Simulation summary

| Formula | Space group | System | Theory | Remark | Result | observed |
|---|---|---|---|---|---|---|
| trigonal MgZn2O3(11-20) surface | No. 156 | 4.8 Å thin film | DFT-LDA | - | surface energy σ 1.40 J/m2 | - |
| cubic PtNiSi(110) surface | No. 216 | 9.7 Å thin film | DFT-LDA | - | workfunction 5.19 eV | - |
| In3P2As | Imm2 | - | revTPSS | doubtful: it includes the strain energy of another functional's geometry | enthalpy of formation -0.16 eV atom⁻¹ | - |
| hexagonal SnSiC2 | No. 186 | - | PET-OMat-S (machine-learned potential) | - | bulk elastic modulus 157 GPa | - |
| rhombohedral Sc2AlGaO6 | No. 146 | - | DFT-LDA | doubtful: it includes the strain energy of another functional's geometry | enthalpy of formation -3.41 eV atom⁻¹ | - |
| tetragonal ZrO2 | No. 137 | substitutional N impurity at the O site (N_{O}), 1 out of 16 | r2SCAN meta-GGA | - | lattice parameter a 3.628 Å; c-axis lattice parameter 5.195 Å; doped-site bond distance d_avg, averaged over the 2 nearest neighbours 2.096 Å; relative change in volume per atom 0.775 % | - |
| SnGeSSe | P21/m | sheet, 1 layer | PET-OMat-S (machine-learned potential) | doubtful: it includes the strain energy of another functional's geometry | enthalpy of formation -0.33 eV atom⁻¹ | - |
| WZ InP(10-10) surface | - | 10.9 Å thin film | HSE03 | - | calculated Eg^dir 1.505 eV | InP (P63mc): band gap 1.42 eV (nanostructure, 300 K, photoluminescence) |
| rhombohedral CdInAlO4(11-20) surface | No. 160 | 6.7 Å thin film | DFT (PBE) | - | surface energy σ 0.74 J/m2 | - |
| orthorhombic BaPbHfZrO6 | No. 47 | - | DFT (PBE) | - | atomic volume 14.8 Å3/atom | - |
| HfTaTe4 | P-3m1 | neutral Ta vacancy, 24-atom cell | PBE+D3(BJ) | - | density of states N(E) averaged over approximately EF ± 0.4 eV 0.462 states/eV per atom | - |
| CdHgSe2 | P3m1 | (11-20) surface, 6.5 Å film | PET-OMat-S (machine-learned potential) | - | surface energy σ 0.18 J/m2 | - |